Calculations on α-ZrNCl (Pmmn) with r²SCAN+D3(BJ) yield a calculated min. direct gap of 2.239 eV. In the lab, ZrNCl (R-3m) shows a smallest direct gap of 3.4 eV (at an unstated temperature, by optical absorption).